| Crystal | Symmetry | System | Method | Remark | Cell volume per atom [Å³/atom] | lab value |
|---|---|---|---|---|---|---|
| ZrSiTe | P4/nmm | -1% uniaxial strain along [110] | r2SCAN+rVV10 | doubtful: it relaxed to a cell whose proportions differ from the given one's by over 8% | 22 | unstrained ZrSiTe (P4/nmm): volume 21.58 Å³/atom (diffraction) |
| V<sub>3</sub>Mn<sub>2</sub>CoC | Fd-3m | - | PBE | - | 11 | - |
| SnC | P6<sub>3</sub>mc | - | PBEsol | - | 16 | - |
| TiWO5 | Pmn21 | at 5 GPa | PBEsol | - | 13 | - |